Calculated properties

* Ga2MgTe4 [R-3m, rhombohedral]: HISS+SOC theoretical energy gap 0.6 eV
* AlB2O6Sr [R-3, rhombohedral]: PBEsol DOS within ~0.2 eV of E_F 0.971 states/eV per atom, G_Hill 38.99 GPa, Hill-averaged Young's modulus 104.1 GPa, C11 235.2 GPa, C12 80.34 GPa, C13 79.31 GPa
* Ba3Bi4O9 [R32, rhombohedral]: r2SCAN volume 20 Å³ per atom
* InAl3PSb3 [R3m]: HSE06 lowest q = 0 optical phonon frequency ν_opt (minus sign if imaginary) 43.24 1/cm
* CaSbSn2 [P4/mmm, tetragonal], (001) plane strained biaxially by -4.5%: HSE06 (remark: without LO-TO splitting) highest optical phonon frequency at Γ 216 1/cm
* Ba2ClN2 [C2/c, monoclinic]: PET-OMat-S (machine-learned potential) volume 25 Å³ per atom
* ZnS (zinc sulfide) [P3m1, trigonal], +2% biaxial strain in (10-10), no Poisson relaxation: PET-MAD-S 1.6 (machine-learned potential) (remark: without LO-TO splitting) highest optical phonon frequency at Γ 327 1/cm; vs measured: unstrained ZnS (F-43m): highest zone-centre phonon 276.9 cm⁻¹ (inelastic neutron scattering at room temperature)
* Al2NiSc [Cmcm, orthorhombic]: r2SCAN elastic Debye temperature θ_D 551.4 K
* CoInSi [P21/m, monoclinic]: PBEsol (remark: without LO-TO splitting) highest optical phonon frequency at Γ 408 1/cm
* Cs2Ag2SiC3 [Pmm2]: r2SCAN static dielectric constant ε_0 7
* CNTa2 [Amm2, orthorhombic]: r2SCAN ΔH_f -0.8 eV/atom
* KRhSe2 [R-3m, rhombohedral]: evGW0@r²SCAN theoretical minimum direct band gap 1.737 eV
* tetradymite Bi2STe2, -3% uniaxial deformation along [11-20], cell otherwise fixed: DD-r²SCANH+SOC theoretical minimum direct band gap 0.310 eV; vs measured: unstrained Bi2STe2 (R-3m): band gap 0.22 eV (polycrystal, from the Seebeck coefficient against temperature)
* CuI2Rb3 [Immm, orthorhombic], (001) plane strained biaxially by +1.5%: LDA+U strain-induced change in total energy 1.275 meV/atom, ⟨σ_∥⟩ (tension positive) 0.309 GPa
* AgI3 [R-3m, rhombohedral]: r²SCAN0 volume 40 Å³ per atom
* As3Ga3InN [Pm, monoclinic], ε_[001] = +1.2%, uniaxial: HSE06 volume 21 Å³ per atom
* RhRu7 [Cmm2, orthorhombic]: PBEsol λ_e-ph 0.434, electron mean free path (EMFP) at room temperature 7.096 nm
* IrN2 [P21/c], +2.4% biaxial strain in the (010) plane, other dimensions held: PBEsol strain-induced change in total energy 29.60 meV/atom, ⟨σ_∥⟩ (tension positive) 20.51 GPa
* InLaPdPt [R3m, rhombohedral]: HSE06 theoretical energy gap 0.0 eV
* AuGeIn2Sr [I4mm, tetragonal], ε_[110] = -0.5%, uniaxial: OFR2 DOS within ~0.2 eV of E_F 0.245 states/eV per atom, strain-induced change in total energy 0.086 meV/atom, uniaxial stress (tension positive) -0.400 GPa
* Li4CuNI2 [Immm]: r2SCAN (remark: without LO-TO splitting) highest optical phonon frequency at Γ 611 1/cm
* BN (boron nitride) [F-43m, cubic], (111) plane strained biaxially by +1%: r2SCAN lowest q = 0 optical phonon frequency ν_opt (minus sign if imaginary) 1006 1/cm, average κ_L at room temperature 735.3 W/(m K), lattice thermal conductivity perpendicular to the c axis at room temperature 723.6 W/(m K), c-axis component of the lattice thermal conductivity tensor at room temperature 758.7 W/(m K), Tr(κ_L)/3 at room temperature with zero isotopic mass variance 1620 W/(m K); vs measured: unstrained BN (cubic, F-43m): thermal conductivity 760 W/(m K) (300 K), thermal conductivity 6 W/(cm K) (300 K); unstrained BN (zincblende, F-43m): thermal conductivity 7.4 W/(cm K)
* Ag2CaTe2 [P-3m1, trigonal]: PBEsol B_0 51 GPa
* IrTi3Zr2 [R-3m, rhombohedral]: PBEsol B_0 147 GPa
* HgGa2S2Se2 [C2]: mTASK theoretical minimum direct band gap 2.404 eV
* Al2GaHf [P4/mmm, tetragonal]: PBEsol ΔH_f -0.4 eV/atom
* NO2SbSr [Ima2, orthorhombic]: GW (G0W0@r²SCAN) theoretical minimum direct band gap 1.716 eV
* C4SiTa2W [P3m1, trigonal], +1.6% biaxial strain in (0001), no Poisson relaxation: HSEsol theoretical energy gap 0.0 eV
* MgAl2Se4 [I-42m]: HSE06 theoretical energy gap 3.1 eV
* LiLuPdSn [F-43m, cubic]: LDA ΔH_f -0.9 eV/atom
* ordered Hf0.5Ti0.5GeO4 [I-4, tetragonal], under an applied pressure of 8 GPa: PBEsol lowest q = 0 optical phonon frequency ν_opt (minus sign if imaginary) 140.3 1/cm, mean high-frequency relative permittivity 5.609, n_∞ (orientational average) 2.368, linear birefringence (e-ray index minus o-ray index) -0.088
* PtSi2 [Fm-3m, cubic]: SCAN volume 16 Å³ per atom